Bi$_{2}$SeTe$_{2}$ in R$\bar{3}$m by RPBE+D3 (remark: doubtful: it includes the strain energy of another functional's geometry) → ΔH$_{f}$ -0.31 eV/atom; vs measured: formation enthalpy = -112 kJ/mol
InGaO3 in I4/mcm, at 9 GPa by PBEsol → theoretical band gap 0.52 eV; vs measured: InGaO3 (β-Ga2O3 type, C2/m) at ambient pressure: band gap = 3.3 eV (approximate)
moncheite (PtTe$_{2}$) by PBE+D3(BJ) → ΔH$_{f}$ -0.40 eV/atom; vs measured: formation enthalpy = -14 kcal/mol (298 K)
Ge2As2Te5 in P-3m1, -1% biaxial strain in the (0001) plane by rev-vdW-DF2 → strain energy per atom 1.562 meV/atom, average in-plane stress (tensile positive) -0.897 GPa
Al$_{3}$AsN$_{2}$ in P3m1, in the unit cell of Al$_{3}$N$_{2}$P by r2SCAN → theoretical band gap 0.00 eV
WSeTe, sheet, +0.75% uniaxial strain along a shortest lattice vector by LDA → strain energy per atom 0.601 meV/atom, uniaxial membrane stress (negative in compression) 0.840 N/m
HfSe$_{6}$SnZr, nanosheet by r2SCAN+rVV10 → valence band maximum below the vacuum level 6.18 eV
NiPd in R$\bar{3}$m, biaxial ε$_{∥}$ = -0.75%, (0001) plane by PBEsol → volume per atom 12.6 Å³ per atom
Br$_{4}$CoCr$_{3}$S$_{4}$, nanosheet, uniaxial strain ε$_{xx}$ = +1.2%, x ∥ shortest lattice vector by PBE → magnetic moment per atom 0.75 μB/atom
CoPdGe2 in P21 by SevenNet-l3i5 (machine-learned potential) → G$_{H}$ 22.52 GPa, Hill-averaged Young's modulus 63.30 GPa, Poisson's ratio (Voigt–Reuss–Hill average) 0.406, longitudinal wave velocity of the polycrystalline aggregate 3.992 km s⁻¹, isotropic aggregate V$_{S}$ 1.592 km s⁻¹, Debye temperature Θ$_{D}$ from the average sound velocity 220.1 K
Pb$_{6}$SeTe$_{5}$ in P2/m, shear strain of +4.5% between the [100] and [001] directions by PBEsol (remark: doubtful: the gap is so narrow that the bands may be inverted) → electron effective mass 0.12 mₑ
FeNi in Cm, biaxial ε$_{∥}$ = -2%, (001) plane by MEAM (force field) → strain energy per atom 7.165 meV/atom, average in-plane stress (tensile positive) -5.029 GPa
KGe3P3 in Pmc21 by PBE → ΔH$_{f}$ -0.24 eV/atom
KLiAu2S2 in Amm2, +1.6% biaxial strain in the (001) plane by GW (G0W0@PBE) → theoretical minimum direct energy gap 3.130 eV
Ba$_{4}$Sb$_{3}$ in I$\bar{4}$3d by PBEsol (remark: doubtful) → DOS within ~0.4 eV of E$_{F}$ 0.622 states/eV per atom
CdSnTe$_{2}$ in P$\bar{6}$m2 by r2SCAN+rVV10 → volume per atom 40.4 Å³ per atom
BaZnVO4 in I4mm, at 10 GPa by LDA → cell length a 3.697 Å, unit cell dimension c 12.61 Å, theoretical density 6.122 g/cm³, nearest-neighbor distance averaged over all atoms 1.984 Å, shortest Zn–neighbor distance in the first coordination shell 2.268 Å, maximum first-shell bond length around zinc 2.268 Å
Cr$_{2}$Te$_{3}$ in R$\bar{3}$, under uniaxial strain of +3.6% in the [0001] direction by r2SCAN+rVV10 → magnetic moment per atom 0.02 μB/atom; vs measured: unstrained Cr2Te3 (P-31c): net moment = 0.8 μB/atom (from magnetisation measurements)
As$_{2}$Ba$_{2}$Mn$_{3}$O$_{2}$ in I4/mmm, in the unit cell of Ba$_{2}$Zn$_{3}$As$_{2}$O$_{2}$ by PBE → spin polarisation in the vicinity of the Fermi level 1.82 %, largest atomic spin magnetic moment 3.809 μ_B
Cd$_{2}$HgMgSe$_{4}$ in Amm2 by PBE → ΔH$_{f}$ -0.67 eV/atom
beta-O$_{7}$Si$_{2}$Y$_{2}$ in C2/m, under uniaxial strain of +2% in the [001] direction by r2SCAN → volume per atom 13.1 Å³ per atom; vs measured: unstrained O7Si2Y2 (C2/m): volume = 12.91 Å³/atom (100 K, diffraction)
Ni2PAs in Amm2, +4.5% uniaxial strain along [010] by LDA → DOS within ~0.4 eV of E$_{F}$ 0.570 states/eV per atom
IrMn in P4/mmm, under uniaxial strain of +1.5% in the [110] direction by PBEsol (remark: doubtful) → largest atomic spin magnetic moment 1.094 μ_B
TaCoAs in Pnma by PBE → magnetic moment per atom 0.00 μB/atom
anatase HfO$_{2}$ by PBEsol (remark: doubtful) → unit cell dimension c 10.46 Å
ZrNb3 in P2/m by MACE-MPA-0 (machine-learned potential) → minimum optical phonon frequency ω$_{min}$ at the Γ point (imaginary modes negative) 96.13 cm⁻¹
B$_{6}$Co$_{21}$Pt$_{2}$ in Fm$\bar{3}$m by MACE-MPA-0 (machine-learned potential) → longitudinal wave velocity of the polycrystalline aggregate 6.183 km s⁻¹, isotropic aggregate V$_{S}$ 3.102 km s⁻¹, Debye temperature Θ$_{D}$ from the average sound velocity 479.5 K
TiO2 in P42/mnm, on the lattice of SnO2 by PBEsol → elastic stiffness constant C$_{44}$ 88.29 GPa, isotropic aggregate V$_{S}$ 4.649 km s⁻¹, Debye temperature Θ$_{D}$ from the average sound velocity 664.0 K; vs measured: unstrained TiO2 (rutile, P42/mnm): C44 = 124.43 GPa (single crystal, 298 K), transverse speed of sound = 5.4 km/s (single crystal), Debye temperature = 760 K
Eu2Pt3Si5 in Ibam by PBE+U → volume per atom 18.1 Å³ per atom; vs measured: volume = 17.51 Å³/atom (293 K, diffraction)
Al$_{4}$PSb$_{3}$ in P$\bar{4}$m2, shear strain of +1.5% between the [001] and [110] directions by PBEsol (remark: without LO-TO splitting) → top zone-centre optical mode 376 cm⁻¹
BaMn$_{3}$Ni$_{4}$O$_{12}$ in Im$\bar{3}$ by r2SCAN → magnetic moment per atom 0.75 μB/atom
Ge in P43212 by PBE → G$_{H}$ 42.47 GPa, Hill-averaged Young's modulus 100.2 GPa, Poisson's ratio (Voigt–Reuss–Hill average) 0.179, empirically estimated Vickers hardness 6.413 GPa, longitudinal wave velocity of the polycrystalline aggregate 4.413 km s⁻¹; vs measured: Ge (Fd-3m): shear modulus = 56.4 GPa (treated as isotropic solid), Young's modulus = 138 GPa, Poisson's ratio = 0.27 (298 K), longitudinal speed of sound = 5.18 km/s (293 K); Ge (diamond, Fd-3m): Knoop hardness = 7.65 GPa (300 K)